Computed values

According to WC, ZrN (P63/mmc, hexagonal) has an average DOS within approximately ±0.2 eV of the Fermi level of 0.279 states/eV per atom and an avg. Fermi velocity vF of 4.842 10⁵ m/s.

According to BLYP, PtAgCu2 (P2/m, monoclinic) has an average DOS within approximately ±0.2 eV of the Fermi level of 0.349 states/eV per atom and an avg. Fermi velocity vF of 7.287 10⁵ m/s.

According to WC, Sc4CNO2 (I4/mmm, tetragonal) has an average DOS within approximately ±0.2 eV of the Fermi level of 0.190 states/eV per atom.

At the SCAN level, Si2Te (Cmcm, orthorhombic) (at 2 GPa) shows an average DOS within approximately ±0.2 eV of the Fermi level of 0.110 states/eV per atom.

According to rev-vdW-DF2, Ti2MoCu (P4/mmm) (on the lattice of Ti2MoAl) has an average DOS within approximately ±0.2 eV of the Fermi level of 0.989 states/eV per atom and an avg. Fermi velocity vF of 3.110 10⁵ m/s.

At the r2SCAN level, SbAl3As4 (P3m1, trigonal) shows an average DOS within approximately ±0.2 eV of the Fermi level of 0.177 states/eV per atom.

According to rVV10, ZrWSe2Te2 (P2/m) has an average DOS within approximately ±0.2 eV of the Fermi level of 0.614 states/eV per atom, a G_VRH of 23.32 GPa, an E_Hill of 57.81 GPa and a VRH Poisson's ratio of 0.240.

According to LDA, ZnHfPtPd (F-43m) has an average DOS within approximately ±0.2 eV of the Fermi level of 0.512 states/eV per atom and an avg. Fermi velocity vF of 5.745 10⁵ m/s.

At the HSE06 level, Mo2Si3C5 (R3m, rhombohedral) (-0.5% [0001] uniaxial strain) shows an average DOS within approximately ±0.2 eV of the Fermi level of 0.217 states/eV per atom, a total energy per atom referenced to zero strain of 0.362 meV/atom and an axial stress under uniaxial loading (tensile positive) of -2.208 GPa.

At the PBEsol level, Al4NSb3 (I-42m, tetragonal) (+1.5% [110] uniaxial strain) shows an average DOS within approximately ±0.2 eV of the Fermi level of 0.086 states/eV per atom, a total energy per atom referenced to zero strain of 1.427 meV/atom and an axial stress under uniaxial loading (tensile positive) of 1.327 GPa.

At the LAK level, Hf4Ga2CN (P-3m1, trigonal) (remark: doubtful: the average over energy may be far from the value at the Fermi level itself, and can even change the other way) shows an average DOS within approximately ±0.2 eV of the Fermi level of 0.322 states/eV per atom.

At the vdW-DF-C09 level, Ba4Cu (Pm-3m, cubic) (constrained to the Ba4Pt lattice) shows an average DOS within approximately ±0.2 eV of the Fermi level of 0.973 states/eV per atom.

According to r2SCAN, Rh5Al (P4/mmm) has an average DOS within approximately ±0.2 eV of the Fermi level of 1.046 states/eV per atom, a free-carrier plasma energy averaged over all directions of 6.188 eV, a Drude ħω_p (ab-plane component) of 6.677 eV, a direction-averaged ρλ of 6.253 10⁻¹⁶ Ω m², a basal-plane ρλ of 5.343 10⁻¹⁶ Ω m² and a ρ × λ parallel to the c axis of 9.483 10⁻¹⁶ Ω m².

At the BEEF-vdW level, DyTi2Co2 (I4/mmm) (-0.75% uniaxial strain along [100]) shows an average DOS within approximately ±0.2 eV of the Fermi level of 2.239 states/eV per atom, a spin polarization around the Fermi energy of -59.60 % and a largest local spin magnetic moment μ_spin of 4.587 μ_B.

According to HSE06, TiMo4AlC2 (P-6m2, hexagonal) (constrained to the TiNb4AlC2 lattice) has an average DOS within approximately ±0.2 eV of the Fermi level of 0.436 states/eV per atom.

According to LAK, Ti2RuMoC4 (P2/m, monoclinic) has an average DOS within approximately ±0.2 eV of the Fermi level of 0.274 states/eV per atom.

At the MS1 level, LiRh2NiC (P4/mmm, tetragonal) shows an average DOS within approximately ±0.2 eV of the Fermi level of 0.755 states/eV per atom.

At the HSE06 level, AgPt2Ga (I4/mmm, tetragonal) shows an average DOS within approximately ±0.2 eV of the Fermi level of 0.204 states/eV per atom and an avg. Fermi velocity vF of 12.35 10⁵ m/s.

At the mBEEF level, SrNiSi2 (R3m, rhombohedral) shows an average DOS within approximately ±0.2 eV of the Fermi level of 0.281 states/eV per atom and an avg. Fermi velocity vF of 5.208 10⁵ m/s.

According to r2SCAN+SOC, GeSiC (Cm, monoclinic) has an average DOS within approximately ±0.2 eV of the Fermi level of 0.091 states/eV per atom.

At the r2SCAN level, A15 Mo3Al shows an average DOS within approximately ±0.2 eV of the Fermi level of 0.443 states/eV per atom.

At the WC level, La4Sc (R-3m, rhombohedral) (at 0.5 GPa) shows an average DOS within approximately ±0.2 eV of the Fermi level of 1.687 states/eV per atom.

At the r2SCAN+rVV10 level, CrAu5 (Cmmm, orthorhombic) (constrained to the WAu5 lattice) shows an average DOS within approximately ±0.2 eV of the Fermi level of 0.315 states/eV per atom, a spin polarization around the Fermi energy of 2.85 % and a largest local spin magnetic moment μ_spin of 3.902 μ_B.

According to r2SCAN, Zr3AlC (Pm-3m, cubic) (constrained to the Ti3AlC lattice) has an average DOS within approximately ±0.2 eV of the Fermi level of 0.299 states/eV per atom.

According to r2SCAN, BaZn2Al2 (P4/mmm, tetragonal) has an average DOS within approximately ±0.2 eV of the Fermi level of 0.356 states/eV per atom, a free-carrier plasma energy averaged over all directions of 5.238 eV, a Drude ħω_p (ab-plane component) of 5.605 eV, a bare c-axis plasma frequency ωp,c of 4.413 eV, a direction-averaged ρλ of 15.22 10⁻¹⁶ Ω m² and a basal-plane ρλ of 13.45 10⁻¹⁶ Ω m².

At the optB88-vdW level, L12 VPd3 shows an average DOS within approximately ±0.2 eV of the Fermi level of 1.228 states/eV per atom, an avg. Fermi velocity vF of 2.218 10⁵ m/s, a spin polarization around the Fermi energy of 86.57 %, a G_VRH of 81.31 GPa, an E_Hill of 212.7 GPa and an elastic stiffness c11 of 256.4 GPa. In experiments on VPd3 (I4/mmm), the shear modulus is 75.5 GPa (ultrasonic sound velocities at 10 MHz).

According to PBEsol, Mg2Y (I4/mmm) has an average DOS within approximately ±0.2 eV of the Fermi level of 0.920 states/eV per atom, an avg. Fermi velocity vF of 4.224 10⁵ m/s, a G_VRH of 24.26 GPa, an E_Hill of 60.60 GPa, an elastic stiffness c11 of 65.11 GPa and an elastic stiffness c12 of 21.06 GPa.

According to r2SCAN, PtRhCu6 (P4/mmm, tetragonal) has an average DOS within approximately ±0.2 eV of the Fermi level of 0.648 states/eV per atom.

At the rMS-RPBEl level, Ti2NiB2 (P4/mbm, tetragonal) (constrained to the Ti2RuB2 lattice) shows an average DOS within approximately ±0.2 eV of the Fermi level of 0.854 states/eV per atom.

According to HISS+SOC, La4Al4SeS (C2/m, monoclinic) has an average DOS within approximately ±0.2 eV of the Fermi level of 0.312 states/eV per atom.

At the LDA level, CrB4 (Immm, orthorhombic) (ε = +1.6% along [100], all other strain components zero) shows an average DOS within approximately ±0.2 eV of the Fermi level of 0.115 states/eV per atom, a total energy per atom referenced to zero strain of 2.772 meV/atom and an axial stress under uniaxial loading (tensile positive) of 7.824 GPa.

According to optB86b-vdW, Cu2Te2S (C2/m, monoclinic) has an average DOS within approximately ±0.2 eV of the Fermi level of 0.439 states/eV per atom.